{"compound": "LaAlIn2O6", "space_group": "R-3, #148", "method": "r2SCAN+D3(BJ)-ATM", "mean electron mass [m_e]": 0.40}
{"compound": "Ba3SnTi2O9", "space_group": "P-3m1, #164", "method": "mBJ", "remark": "doubtful", "hole mass (harmonic mean over directions) [m_e]": 1.335}
{"compound": "Al3NPAs", "space_group": "P3m1", "system": "at 4 GPa", "method": "HSE06", "volume [Å³/atom]": 17}
{"compound": "GaSBr", "space_group": "C2/m, #12", "method": "BEEF-vdW", "remark": "without LO-TO splitting", "top optical phonon [cm-1]": 350}
{"compound": "zinc-blende CdSe", "space_group": "F-43m", "system": "+2% uniaxial strain along [110]", "lab value": "unstrained CdSe (zincblende, F-43m): band gap 1.7 eV (300 K)", "method": "HSE06", "computed band gap [eV]": 1.4}
{"compound": "LaIrH6", "space_group": "R-3m", "method": "vdW-DF-cx", "elastic constant C13 [GPa]": 43.89, "elastic constant C33 [GPa]": 125.5, "elastic constant C44 [GPa]": 47.02, "Poisson's ratio (Hill average)": 0.232, "longitudinal speed of sound in a polycrystal [km/s]": 4.327, "transverse speed of sound in a polycrystal [km/s]": 2.558}
{"compound": "Ga4Se2TeS3", "space_group": "P1, #1", "method": "BLYP", "hole mass (harmonic mean over directions) [m_e]": 0.838}
{"compound": "ZrMo2SiC4", "space_group": "P3m1, #156", "system": "biaxially strained by +1% in the (10-10) plane", "method": "LDA", "density of states within about 0.2 eV of the Fermi level [states/eV per atom]": 0.346}
{"compound": "LaFe2SiP", "space_group": "I4mm", "method": "r²SCAN", "volume [Å³/atom]": 16}
{"compound": "Au2AgZn", "space_group": "C2/m", "method": "PBEsol", "Poisson's ratio (Hill average)": 0.402, "longitudinal speed of sound in a polycrystal [km/s]": 3.526, "transverse speed of sound in a polycrystal [km/s]": 1.425, "elastic Debye temperature [K]": 190.0}
{"compound": "Al6PAs5", "space_group": "C222, #21", "system": "biaxially strained by -0.75% in the (001) plane", "method": "r2SCAN+D4", "computed smallest direct gap [eV]": 1.809}
{"compound": "B2 CoGa", "space_group": "Pm-3m", "system": "+6.75% shear strain between [001] and [110]", "method": "PBEsol", "remark": "without LO-TO splitting", "top optical phonon [cm-1]": 290}
{"compound": "WRu4Al3", "space_group": "I4/mmm, #139", "method": "PBEsol", "bulk modulus [GPa]": 252}
{"compound": "Sr2IrPtN2", "space_group": "Pmmm, #47", "method": "PBEsol", "longitudinal speed of sound in a polycrystal [km/s]": 4.586, "transverse speed of sound in a polycrystal [km/s]": 2.470, "elastic Debye temperature [K]": 312.1}
{"compound": "Ca2InSbO6", "space_group": "C2/m", "system": "+0.8% biaxial strain in the (100) plane", "lab value": "unstrained Ca2InSbO6 (P21/c): band gap 4.5 eV (powder, diffuse reflectance)", "method": "RS-DDH", "computed smallest direct gap [eV]": 4.710}
{"compound": "FeC4O4", "space_group": "Ibam, #72", "system": "lattice parameters set to RuC4O4 values", "method": "PBEsol+DMFT", "largest lasting moment of a d shell in the paramagnet [μB]": 0.055, "largest instantaneous moment of a d shell [μB]": 1.511}
{"compound": "Y2AlGaO4S2", "space_group": "I4mm, #107", "method": "r²SCAN", "volume [Å³/atom]": 15}
{"compound": "Mo8Pd", "space_group": "I4/mmm", "method": "r²SCAN", "remark": "without LO-TO splitting", "top optical phonon [cm-1]": 269}
{"compound": "Hf3GeO8", "space_group": "I-42m", "method": "PBEsol", "volume [Å³/atom]": 11}
{"compound": "boron monoselenide", "space_group": "R-3m, #166", "method": "HSE06+D3(BJ)", "computed smallest direct gap [eV]": 3.921}
{"compound": "Rb2K2BeAs2", "space_group": "R-3m, #166", "method": "HSE06", "density [g/cm³]": 2.622, "mean distance to the nearest neighbour [Å]": 2.890, "lattice constant a [Å]": 5.771, "lattice constant c [Å]": 26.88, "mean distance from Rb to its 10 nearest neighbours [Å]": 3.838}
{"compound": "YAu4Sn", "space_group": "P6/mmm, #191", "method": "PET-OMat-S (machine-learned potential)", "bulk modulus [GPa]": 87}
{"compound": "WPd2", "space_group": "Immm, #71", "method": "HSEsol", "transverse speed of sound in a polycrystal [km/s]": 2.906, "elastic Debye temperature [K]": 397.8}
{"compound": "GeClBr", "space_group": "Pmn2_1, #31", "method": "rVV10", "remark": "without LO-TO splitting", "top optical phonon [cm-1]": 218}
{"compound": "MnFeAgAl3", "space_group": "I4/mmm", "method": "HSE06", "net moment [μB/atom]": 0.9}
{"compound": "ScZnRhO4", "space_group": "Imma, #74", "system": "+1.5% (100) biaxial strain, out-of-plane dimension fixed", "method": "GW (G0W0 from PBE)", "computed smallest direct gap [eV]": 1.743}
{"compound": "Rh2Ir", "space_group": "Immm, #71", "method": "r²SCAN", "bulk modulus [GPa]": 315}
{"compound": "KAg2YCl6", "space_group": "R-3", "method": "PBEsol", "elastic constant C33 [GPa]": 18.89, "elastic constant C44 [GPa]": 4.69, "Poisson's ratio (Hill average)": 0.339, "longitudinal speed of sound in a polycrystal [km/s]": 2.660, "transverse speed of sound in a polycrystal [km/s]": 1.312, "elastic Debye temperature [K]": 142.8}
{"compound": "Heusler ScCu2In", "system": "biaxially strained by +1% in the (001) plane", "method": "PBEsol", "remark": "without LO-TO splitting", "top optical phonon [cm-1]": 238}
{"compound": "In3AsS2", "space_group": "Immm, #71", "system": "lattice parameters set to Sc3AsS2 values", "method": "PBEsol", "density of states within about 0.2 eV of the Fermi level [states/eV per atom]": 0.244}
{"compound": "orthorhombic germanium monosulfide", "system": "+3% [010]/[100] shear strain", "lab value": "unstrained GeS (Pnma): band gap 1.59 eV (single crystal, room-temperature absorption)", "method": "HSE06", "computed band gap [eV]": 1.7}
{"compound": "BeMgSn2Sb4", "space_group": "I-42m, #121", "method": "PET-OMat-S+D3(BJ) (machine-learned potential)", "energy of formation [eV/atom]": 0.0}